DFT results

| crystal | symmetry | system | functional | remark | result | experimental value |
|---|---|---|---|---|---|---|
| MgAg3ZnGa | No. 11 | - | rMS-RPBEl | doubtful: it includes the strain energy of another functional's geometry | E_form -0.11 eV/atom | - |
| LaGe5 | No. 71 | neutral germanium-site vacancy (10-fold site), 24-atom cell | PBEsol | - | density of electronic states g(E) within roughly 0.4 eV on either side of the Fermi level 0.397 states/eV per atom | - |
| zinc blende BP | - | boron-site chromium, 1 in 27 | PBEsol | doubtful | energy of substitution 3.82 eV | - |
| Mo2Ru3Si3Ge2 | No. 10 | neutral silicon-site vacancy (next to 2 Ge, 2 Mo, 6 Ru and 4 Si), 30-atom cell | HSE06 | - | density of electronic states g(E) within roughly 0.4 eV on either side of the Fermi level 0.384 states/eV per atom | - |
| Mg3ZnSe4 | I-42m | - | HSE06 | - | calculated electronic band gap 3.28 eV | - |
| CaNi4Sb2 | No. 136 | - | MACE-MPA-0 (machine-learned potential) | - | G_H 37.60 GPa; E_VRH 100.9 GPa; elastic stiffness c11 122.0 GPa; elastic stiffness c12 88.59 GPa; elastic stiffness c13 93.61 GPa; elastic stiffness c33 177.9 GPa | - |
| InAl4N5 | I-4 | (100) surface, 14.2 Å film | PBEsol | - | IP 5.83 eV | - |
| PdNi5 | P-6m2 | (11-20) surface, 7.6 Å film | HSE06 | - | electron work function 4.39 eV | - |
| Rb2CrCl4(100) surface | No. 139 | 9.9 Å film | TM | doubtful | electron work function 3.05 eV | - |
| Ba2Mg6Sn3 | No. 157 | magnesium-site manganese (7-fold site), 1 in 18 | r2SCAN | - | a 8.811 Å; length of lattice vector c 4.833 Å; average distance from the dopant site to its 7 nearest neighbors 3.108 Å; per-atom volume change ΔV/V_0 -0.713 % | - |
| Mn4Co3Ni(110) surface | No. 123 | 6.0 Å film | r²SCAN+rVV10 | - | total magnetic moment per atom 2.61 μ_B/atom | - |
| MgZr2Pt(110) surface | No. 99 | 11.7 Å film | mBEEF | - | density of electronic states g(E) within roughly 0.2 eV on either side of the Fermi level 0.709 states/eV per atom | - |
| tetragonal KN3 | No. 140 | - | WC | - | volume per atom 16.3 Å3/atom | volume = 16.62 Å³/atom (diffraction) |
| In3Ga5Se6S2 | Pm | neutral S vacancy (next to 3 Ga), 32-atom cell | r²SCAN+D3(BJ) | doubtful: the cell, or its vacuum, may be too small for this result | calculated maximum gap around the Fermi energy 1.010 eV; calculated energy of the lowest unoccupied state relative to the highest occupied state 1.010 eV | - |
| Hf2Co12P7 | No. 174 | neutral phosphorus-site vacancy (site 1 of 3), 42-atom cell | PBEsol+DMFT | - | largest screened d-shell local moment in the paramagnetic phase 0.539 Bohr magnetons; instantaneous d-shell moment (maximum over sites) 1.490 Bohr magnetons | - |
| CoNi4Cu5(100) surface | No. 12 | 6.2 Å film | r2SCAN | - | electron work function 4.50 eV | - |
| W2PtPd3(110) surface | No. 25 | 6.8 Å film | PBEsol | - | calculated electronic band gap 0.00 eV | - |
| CaZnSi | P63/mmc | Ni substituting for Zn, 1 in 8 | BEEF-vdW | doubtful | energy of substitution 0.03 eV | - |
| Nb6WZn | No. 139 | - | r2SCAN | - | density of electronic states g(E) within roughly 0.4 eV on either side of the Fermi level 0.960 states/eV per atom | - |
| Ag9Cu | No. 47 | neutral interstitial boron atom, 40-atom cell, Cu-rich | PBEsol | - | defect formation enthalpy ΔH_f 1.50 eV | - |
| MgHOF | Pnma | P substituting for O, 1 in 8 | LDA | doubtful: it includes the strain energy of another functional's geometry | energy of substitution 8.01 eV | - |
| Hf2MoRu(110) surface | No. 123 | 4.6 Å film | HSEsol | - | density of electronic states g(E) within roughly 0.2 eV on either side of the Fermi level 0.919 states/eV per atom | - |
| TiV3Pd8 | No. 12 | - | r2SCAN | - | average distance between V and its 12 nearest neighbours 2.715 Å; average distance between Ti and its 12 nearest neighbours 2.745 Å | - |
| Ta3Pd | No. 223 | palladium-site zinc, 1 in 8 | MS-PBEl | doubtful: it includes the strain energy of another functional's geometry | energy of substitution 0.90 eV | - |